Simulation summary

tetramanganese nitride [Pm3̄m] by PET-OMat-S (machine-learned potential) => volume per atom 10.5 Å^3/atom; vs experiment: volume 11.57 Å³/atom (diffraction)
intermetallic MnCo₂ [P3̄m1] by DFT (PBEsol) => volume per atom 10.1 Å^3/atom
Na₂PbTiO₄ (sodium lead titanium oxide) [I4̄m2] by MACE-MPA-0 (machine-learned potential) => volume per atom 13.8 Å^3/atom
Si₃GeSn₂ [Imm2], uniaxial strain ε = -1% along [010] by GFN1-xTB (tight binding) => volume per atom 25.4 Å^3/atom
MoTiN₂ (molybdenum titanium nitride) [P4/mmm] by DFT (PBE) => volume per atom 9.9 Å^3/atom
Sr₂ZrNbO₆ (strontium zirconium niobium oxide) [P4/mmm] by AM05 => volume per atom 13.6 Å^3/atom
KBiTi₂O₆ (potassium bismuth titanium oxide) [P4/mmm], under an applied pressure of 5 GPa by r2SCAN meta-GGA => volume per atom 11.6 Å^3/atom
K₄ZnSbAs [R3m] by DFT (PBE) => volume per atom 40.7 Å^3/atom
TiTaRu2 [Fm-3m], at 6 GPa by DFT (PBE) => volume per atom 14.9 Å^3/atom
magnesium silicon nitride [P3m1] by DFT (PBE) => volume per atom 11.1 Å^3/atom
ZnSnO2 [P4mm] by PBE+D3(BJ) => volume per atom 16.8 Å^3/atom
Y3Sc2InN6 [P3m1] by DFT (PBE) => volume per atom 13.4 Å^3/atom